First-principles data

According to optPBE-vdW, Ga6PdY in P4/mmm, #123 has a V/N of 19.2 Å3/atom.

At the PET-OMAD-S (machine-learned potential) level, TlYTeS in C2/m, #12 shows a V/N of 28.5 Å3/atom.

At the r²SCAN+SOC level, MoZr3 in Immm, #71 shows a V/N of 21.1 Å3/atom.

At the DFT (r2SCAN) level, SnCrMn2 in F-43m, #216 shows a V/N of 17.0 Å3/atom.

At the AM05 level, InPdIrHf in F-43m, #216 shows a V/N of 16.9 Å3/atom.

According to PET-OMat-S (machine-learned potential), Mo3Nb5 in P4/mmm, #123 (at p = 3 GPa) has a V/N of 17.0 Å3/atom.

According to hybrid DFT (HSE06), Hf2TiCoV4Ge4 in Amm2 (at 10 GPa) has a V/N of 14.6 Å3/atom.

At the SevenNet-l3i5 (machine-learned potential) level, CrTi2 in Cmcm, #63 shows a V/N of 14.9 Å3/atom.

According to PET-MAD-S 1.6 (machine-learned potential), GaKSi in P63/mmc, #194 has a V/N of 26.5 Å3/atom.

At the DFT-PBEsol level, HgRb2GeSe4 in I-42m, #121 shows a V/N of 28.9 Å3/atom.

According to DFT (r2SCAN), LaNi2As2 in I4/mmm has a V/N of 17.3 Å3/atom.

According to MS1, Si4C3Ge in P-43m, #215 has a V/N of 12.7 Å3/atom.

At the r²SCANh level, GaLiSSe in I212121, #24 (ε_biax = -2% in the (010) plane) shows a V/N of 21.0 Å3/atom.

According to GFN1-xTB (tight binding), TiN in P-62m, #189 has a V/N of 9.8 Å3/atom. Experiment gives TiN (Fm-3m) a volume of 9.51 Å³/atom (diffraction).

According to r²SCAN+D3(BJ), IrRhAl2 in Cmme has a V/N of 13.7 Å3/atom.

According to PET-OMat-S (machine-learned potential), In2Te3 in I41md, #109 has a V/N of 44.1 Å3/atom. Experimentally, In2Te3 (F-43m) has a volume of 35.18 Å³/atom (diffraction).

At the DFT (LDA) level, AgZn in P4/nmm, #129 shows a V/N of 14.6 Å3/atom. When AgZn (Pm-3m) is measured, the volume is 15.72 Å³/atom (diffraction).

At the DFT (r2SCAN) level, SnSi3 in C2/m, #12 shows a V/N of 23.4 Å3/atom.

At the PET-OMat-S+D3(BJ) (machine-learned potential) level, antiferroelectric KCN shows a V/N of 22.5 Å3/atom.

At the MS-B86bl level, AgF in P63/mmc (+1.2% biaxial strain in the (0001) plane) shows a V/N of 15.2 Å3/atom. When unstrained AgF (Fm-3m) is measured, the volume is 14.89 Å³/atom (diffraction).

According to DFT (LDA), OsTiTe in F-43m, #216 has a V/N of 18.6 Å3/atom.

At the r²SCAN+SOC level, PdTi5 in Cmmm, #65 (+3% [100] uniaxial strain) shows a V/N of 16.6 Å3/atom.

According to PBE0, Ga2CuAgTe2S2 in C2, #5 has a V/N of 24.2 Å3/atom.

According to MEAM (force field), Pd2V in Immm, #71 (-0.8% [001] uniaxial strain) has a V/N of 14.4 Å3/atom. In the lab, unstrained Pd2V (Immm) shows a volume of 14.18 Å³/atom (diffraction).

According to hybrid DFT (HSE06), Pb3Sn3SeS5 in Cm (+0.75% biaxial strain in the (100) plane) has a V/N of 27.8 Å3/atom.

At the DFT-PBEsol level, TaGe in I41md, #109 shows a V/N of 17.5 Å3/atom.

At the DFT (r2SCAN) level, CuAu2 in P-1, #2 shows a V/N of 15.6 Å3/atom.

According to hybrid DFT (HSE06), Mo3NbN4 in I4/mmm has a V/N of 10.0 Å3/atom.

According to MACE-MPA-0 (machine-learned potential), Cu2PdFe in P4mm, #99 (+2% [100] uniaxial strain) has a V/N of 13.1 Å3/atom.

At the PET-MAD-S 1.6 (machine-learned potential) level, stannite-type ZnAg2GeS4 shows a V/N of 21.5 Å3/atom.

According to SevenNet-l3i5+D3(BJ) (machine-learned potential), Sr2ScO3Cl in P4/nmm has a V/N of 16.8 Å3/atom.

At the PET-OMAD-S (machine-learned potential) level, Ag3B in P6322 (remark: doubtful: it relaxed to a cell whose proportions differ from the given one's by over 8%) shows a V/N of 14.9 Å3/atom.